Calculated properties

YbMg2 (space group Fd-3m) by r²SCAN → V/N 27 Å3/atom; vs measured: YbMg2 (P63/mmc): volume 28.33 Å³/atom (diffraction)
Na2LiCoF6 (space group C2/m) by r²SCAN+U → V/N 11 Å3/atom